Calculated properties

According to B3LYP, Na3MoO4Cl [P4/nmm] has an a-axis lattice constant of 7.544 Å and a unit cell dimension c of 5.389 Å. Experiment gives it a = 7.494, c = 5.341 Å (296 K, diffraction).

According to revPBE+D3, cubic ZrW2O8 [P213] (remark: D3 may have made this false) has a formation energy from the elements of -2.4 eV per atom.

According to BLYP, KAg2SbS3 [P-1] has a formation energy from the elements of -0.5 eV per atom.

At the B3LYP level, Cs3As [P63cm] shows a mean atomic volume of 53 Å³/atom. Experiment gives it a volume of 46.77 Å³/atom (293 K, diffraction).

According to RPBE, monoclinic CuF2 has a formation energy from the elements of -1.5 eV per atom. In experiments on it, the formation enthalpy is -542.7 kJ/mol (298 K).

According to DFT-HSE06, BaHgS2 [Pmc21] (structure relaxed with r2SCAN+rVV10) has a computed band-gap energy of 2.0 eV.

According to BLYP, Ba3Ho2P4S16 [Pbcn] has a mean atomic volume of 28 Å³/atom. In the lab, Ba3Ho2P4S16 (Pbcn) shows a volume of 24.58 Å³/atom (293 K, diffraction).

At the r2SCAN+D4 level, rhombohedral TiF3 shows an a-axis lattice constant of 5.286 Å and a unit cell dimension c of 13.853 Å. When TiF3 (R-3c) is measured, a = 5.44, c = 13.61 Å (VF3 type).

At the B3LYP level, BaLa2In2Se7 [Pbam] shows a computed min. direct gap of 2.01 eV.

According to MS2, sillenite Bi12SiO20 has a computed min. direct gap of 2.82 eV.

At the OFR2 level, Yb2CdS4 [Fd-3m] (remark: in its own antiferromagnetic order) shows a magnetic moment per atom of 0.0 μ_B/atom.

According to CAM-B3LYP, sulvanite Cu3VS4 (geometry: r2SCAN) has a computed band-gap energy of 4.8 eV. Experiment gives it a band gap of 1.3 eV (infrared absorption edge).

At the RPBE level, CoBr2 [P-3m1] shows a local spin moment on Co of 2.50 Bohr magnetons. In the lab, CoBr2 (P-3m1) shows an ordered moment of 2.8 μB (hexagonal, for Co, neutron diffraction).

According to r2SCAN+D4, orthorhombic perovskite NaMgF3 has a C33 of 130 GPa, a C44 of 42.0 GPa and a C66 of 48.9 GPa.

At the vdW-DF2 level, cubic Gd2O3 shows a local spin moment on Gd of 6.81 Bohr magnetons.

According to vdW-DF3-opt2, O'3-NaNiO2 [C2/m] has an orientation-averaged shear modulus G of 69.4 GPa, a polycrystalline Young's modulus E of 175 GPa, an isotropic Poisson's ratio of 0.260, a C11 of 174 GPa, a C12 of 96.3 GPa and a C13 of 63.0 GPa.

At the PET-OMATPES (a learned potential that was trained on r2SCAN), at its own relaxed structure and not DFT's level, Ni2MnIn [Fm-3m] shows a mean atomic volume of 14 Å³/atom. As measured, it has a volume of 14.01 Å³/atom (diffraction).

At the r2SCAN+D3 level, AlN shows a highest vibrational frequency at Γ including longitudinal-transverse optical splitting of 934 cm⁻¹. Experimentally, AlN (P63mc) has a zone-centre LO phonon of 912 cm⁻¹ (hexagonal, single crystal, E1, infrared spectroscopy).

According to OFR2, famatinite-type Cu3SbSe4 has a mean atomic volume of 22 Å³/atom. As measured, it has a volume of 22.59 Å³/atom (diffraction).

According to DFT-PBEsol, Ruddlesden-Popper Sr2TiO4 [I4/mmm] (remark: of the electrons alone, at long wavelengths) has a RI of 2.24 and a n_max − n_min of 0.0662.

At the r2SCAN+D3 level, kalininite (ZnCr2S4) (remark: D3 may have made this false; the highest polar mode's) shows a transverse optical phonon frequency at the Γ point of 376 cm⁻¹.

At the r2SCAN+rVV10 level, Mg48Si34O85(OH)62 [Pm] shows a mean atomic volume of 10 Å³/atom.

At the revTPSS level, CaTiSiO5 [C2/c] shows a K_0 of 126 GPa. In experiments on it, the bulk modulus is 131.4 GPa (titanite structure, A2/a, isothermal, high-pressure phase, fit to data above 3.6 GPa, K' fixed at 4, high-pressure X-ray diffraction).

At the DFT-r2SCAN level, LaRu4Sb12 [Im-3] shows a C33 of 208 GPa, a C44 of 45.4 GPa and a C66 of 45.4 GPa.